DFT results

[HSE06] SrLa2Ga3 (P4/mmm): cell volume per atom = 27.8 Å³ per atom
[PBEsol] Zr4B2TeSe (P-6m2): cell volume per atom = 17.8 Å³ per atom
[PBEsol] zircon-type ScVO4 (I41/amd): cell volume per atom = 11.7 Å³ per atom; vs experiment: volume 11.72 Å³/atom (diffraction)
[MACE-MPA-0 (machine-learned potential)] MnGa (P213), at 5 GPa: cell volume per atom = 13.8 Å³ per atom
[r2SCAN] Ba4Zn2As3P (Cm): cell volume per atom = 30.2 Å³ per atom
[HSE06] ordered Mg0.75Zn0.25Te (R-3m): cell volume per atom = 25.4 Å³ per atom
[optPBE-vdW] AlN (P42/mnm): cell volume per atom = 11.1 Å³ per atom; vs experiment: AlN (P63mc): volume 10.43 Å³/atom (diffraction)
[PBEsol] CaYCu2Ge2 (P-3m1): cell volume per atom = 19.0 Å³ per atom
[PBEsol] ordered In0.75Al0.25Sb (P-43m): cell volume per atom = 33.1 Å³ per atom
[PBEsol] ordered In0.5Ga0.5Se (R-3m): cell volume per atom = 22.4 Å³ per atom
[SevenNet-0 (machine-learned potential)] SrRh3Zn2 (P6/mmm): cell volume per atom = 18.2 Å³ per atom
[mBEEF] NaRh3B (P6/mmm): cell volume per atom = 13.7 Å³ per atom